According to r2SCAN+rVV10, rhombohedral trimagnesium diantimonide (Mg$_{3}$Sb$_{2}$) in R$\bar{3}$c, rhombohedral has a ΔH$_{f}$ of -0.44 eV/atom. Experimentally, Mg3Sb2 (P-3m1) has a formation enthalpy of -240 kJ/mol, or -0.49 eV/atom (298 K, thermochemical tables). At the DFT (r2SCAN) level, tetragonal YMnPdSi$_{2}$ in I$\bar{4}$m2, tetragonal shows a ΔH$_{f}$ of -0.83 eV/atom.